Calculated properties

LaOH [Fddd] was studied in PBE, where its ρ equals 4.914 g/cm³, its mean nearest-neighbor separation equals 2.410 Å, its lattice parameter along the a axis equals 7.664 Å, its cell parameter along the b axis equals 9.518 Å, its c-axis length equals 11.56 Å and its La-site bond length averaged over the 6 nearest neighbours equals 2.414 Å.

Within PBE, CoNiSi4 [P4/mmm, tetragonal] (ε_[001] = +1%, uniaxial) is found to have an average DOS within approximately ±0.2 eV of the Fermi level of 0.204 states/eV per atom, an E_strain of 0.295 meV per atom and an applied uniaxial stress (σ > 0 for tension) of 1.089 GPa.

ordered PtGe0.5Si0.5 [Pmn21, orthorhombic] (-1% (010) biaxial strain) was studied in SevenNet-l3i5 (machine-learned potential), where its average volume per atom equals 16 Å³/atom.

Within optB88-vdW, CdZnGa4O8 [F-43m, cubic] (external pressure of 20 GPa) is found to have a calculated electronic band gap of 2.5 eV.

SrCaRu2O6 [I-42m, tetragonal] was studied in SevenNet-0 (machine-learned potential), where its lowest optical phonon frequency at Γ (imaginary shown as negative) equals -122.8 cm^-1.

PbHg4S5 [Imm2, orthorhombic] (-2% (100) biaxial strain) was studied in PBE, where its calculated electronic band gap equals 0.6 eV.

Within HSE06, InGa2AuSb4 [Pmm2, orthorhombic] is found to have a calculated electronic band gap of 0.0 eV.

ordered Hf0.5Zr0.5O2 [Pmn21, orthorhombic] was studied in r²SCAN, where its lattice parameter along the a axis equals 3.233 Å, its cell parameter along the b axis equals 9.689 Å, its c-axis length equals 4.843 Å, its ρ equals 7.307 g/cm³ and its mean nearest-neighbor separation equals 2.085 Å.

CaHfAu2Sn4 [P4/mmm, tetragonal] was studied in PBEsol, where its formation energy per atom equals -0.4 eV per atom.

Mg5ZnO6 [Cmmm, orthorhombic] (-0.5% (001) biaxial strain) was studied in PBEsol, where its lattice parameter along the a axis equals 4.200 Å, its cell parameter along the b axis equals 12.60 Å, its c-axis length equals 4.236 Å, its ρ equals 4.190 g/cm³, its mean nearest-neighbor separation equals 2.091 Å and its shortest Zn–X distance (X in the first shell) equals 2.100 Å.

antifluorite lithium selenide was studied in LDA, where its calculated direct band gap equals 3.288 eV.

Within MACE-MPA-0 (machine-learned potential), TaNb2N3 [P-6m2] (+2% uniaxial strain along [11-20]) is found to have an average volume per atom of 11 Å³/atom.

Within r²SCAN, Ge3SiO8 [C2/m] (-2.4% uniaxial strain along [001]) is found to have a longest Ge–neighbour distance in the first coordination sphere of 1.901 Å and a mean lateral strain ε_lat of 0.751 %.

Al3P2As [P3m1] (+0.8% biaxial strain in the (0001) plane) was studied in SevenNet-0 (machine-learned potential), where its E_strain equals 1.341 meV per atom and its ⟨σ∥⟩ (tension positive) equals 1.240 GPa.

ordered Hf0.25Ti0.75O2 [Cmmm, orthorhombic] was studied in PBE, where its harmonic mean of the directional hole effective masses equals 2.730 mₑ.

Within GFN1-xTB (tight binding), InGa4As5 [Imm2] is found to have a lowest optical phonon frequency at Γ (imaginary shown as negative) of 35.47 cm^-1.

Within LDA, triiron silicide [Fm-3m, cubic] is found to have an average DOS within approximately ±0.2 eV of the Fermi level of 0.688 states/eV per atom, a mean carrier speed at the Fermi energy of 2.922 10⁵ m/s, a spin polarization near EF of -24.66 % and a maximum local spin moment of 2.632 μB. In the lab, it shows an ordered moment of 1.35 μB (DO3 ordered, for Fe, polarized neutron diffraction).

VReSe4 [P-6m2, hexagonal] (external pressure of 6 GPa) was studied in rev-vdW-DF2, where its volume strain εV equals -10.09 %.

Within GFN1-xTB (tight binding), ordered Ge0.75Si0.25 [C2/m, monoclinic] (-3% (001) biaxial strain) is found to have a lowest optical phonon frequency at Γ (imaginary shown as negative) of 44.59 cm^-1.

ScAlIn2O6 [R3, rhombohedral] (+2.4% biaxial (10-10) strain at constant perpendicular cell length) was studied in r²SCAN (remark: doubtful), where its harmonic mean of the directional hole effective masses equals 2.692 mₑ.

Within r²SCAN, silver [R-3m, rhombohedral] (external pressure of 2 GPa) is found to have a lattice parameter along the a axis of 2.892 Å, a c-axis length of 21.18 Å, a ρ of 10.51 g/cm³, a mean nearest-neighbor separation of 2.884 Å, a shortest Ag–X distance (X in the first shell) of 2.884 Å and a longest Ag–neighbour distance in the first coordination sphere of 2.892 Å. Measurements on Ag (phase not stated) at ambient pressure find a density of 10.5 g/cm³ (293 K, cubic).

BaSrZrSnO6 [P42/m, tetragonal] was studied in rigid-ion Morse (force field) (remark: doubtful), where its elastic stiffness constant C44 equals 83.26 GPa, its polycrystalline Poisson's ratio ν (Hill average) equals 0.262, its longitudinal sound velocity vl (polycrystalline) equals 6.832 km/s, its speed of sound (shear waves, polycrystal) equals 3.880 km/s and its ΘD (elastic) equals 530.9 K.

CuMnSb [I-4m2, tetragonal] (ε_[001] = -1%, uniaxial) was studied in PET-OMat-S (machine-learned potential), where its average volume per atom equals 19 Å³/atom.

Within rev-vdW-DF2, GaN [Fmm2] is found to have an average volume per atom of 14 Å³/atom. When GaN (P63mc) is measured, the volume is 11.52 Å³/atom (diffraction).

Within vdW-DF-cx, MgGeO2 [P4mm, tetragonal] is found to have a formation energy per atom of -1.8 eV per atom.

GeTeO4 [Cmmm, orthorhombic] (external pressure of 10 GPa) was studied in PBE, where its harmonic mean of the directional hole effective masses equals 0.560 mₑ.

Within PET-MAD-S 1.6 (machine-learned potential), antiperovskite La3InN [Pm-3m] (at 1 GPa) is found to have an average volume per atom of 26 Å³/atom. Experiment gives La3InN (Pm-3m) at ambient pressure a volume of 26.96 Å³/atom (diffraction).

Sr2TeO5 [C2/c, monoclinic] was studied in SevenNet-0 (machine-learned potential), where its bulk elastic modulus equals 89 GPa.

lithium cuprate [C2/c, monoclinic] was studied in PBE+D3(BJ), where its net spin moment equals 0.2 μB/atom. When Li2CuO2 (Immm) is measured, the saturation moment per atom is 0.198 μB (single crystal, in a saturating field, 1.45 K, pulsed-field magnetization to 60 T).

Within PBEsol, NbMoGe2Si2 [F222, orthorhombic] is found to have an average DOS within approximately ±0.2 eV of the Fermi level of 0.457 states/eV per atom.

Within SevenNet-0 (machine-learned potential), CsFeS2 [Immm, orthorhombic] (+1.5% (001) biaxial strain) is found to have an average volume per atom of 30 Å³/atom. Experimentally, unstrained CsFeS2 (Immm) has a volume of 28.79 Å³/atom (diffraction).

Within revTPSS, Pb2WO5 [Pnma] is found to have a conduction-band effective mass of 0.75 mₑ.